{"formula": "YGe3 (yttrium germanide)", "sg": "I4/mmm, no. 139", "xc": "HISS", "volume [Å³/atom]": 19.7}
{"formula": "CdO", "sg": "Fm-3m", "case": "+1.6% biaxial strain in the (001) plane", "observed": "unstrained CdO (Fm-3m): volume 12.95 Å³/atom (diffraction)", "xc": "optB86b-vdW", "volume [Å³/atom]": 13.5}
{"formula": "InMnVF6 (indium manganese vanadium fluoride)", "sg": "P312, no. 149", "case": "uniaxially strained by -3.6% along [11-20]", "xc": "DFT (PBEsol)", "volume [Å³/atom]": 16.3}
{"formula": "SrGeS3", "sg": "Pm-3m, no. 221", "xc": "DFT (LDA)", "volume [Å³/atom]": 20.9}
{"formula": "hcp Y", "observed": "volume 33.79 Å³/atom (diffraction)", "xc": "DFT (PBEsol)", "volume [Å³/atom]": 31.4}
{"formula": "CoIrSi4", "sg": "P4/mmm", "xc": "DFT (r2SCAN)", "volume [Å³/atom]": 13.8}
{"formula": "Mg2SnSiN4", "sg": "I-4, no. 82", "xc": "vdW-DF2", "volume [Å³/atom]": 12.9}
{"formula": "intermetallic Sc2NiCu2", "sg": "I4/mmm, no. 139", "xc": "DFT (PBEsol)", "volume [Å³/atom]": 14.8}
{"formula": "intermetallic Pd4Ag2AlZn", "sg": "P4/mmm, no. 123", "xc": "rMS-RPBEl", "volume [Å³/atom]": 15.0}
{"formula": "Li2MgF4 (lithium magnesium fluoride)", "sg": "Cmmm, no. 65", "xc": "DFT (r2SCAN)", "volume [Å³/atom]": 9.9}
{"formula": "Sn7S2Se2Te3", "sg": "C2/m, no. 12", "case": "uniaxially strained by -3% along [100]", "xc": "PET-OMAD-S (machine-learned potential)", "volume [Å³/atom]": 27.0}
{"formula": "Ga3B3As4Bi2", "sg": "P3m1, no. 156", "case": "uniaxially strained by +1.5% along [11-20]", "xc": "DFT (PBEsol)", "volume [Å³/atom]": 20.7}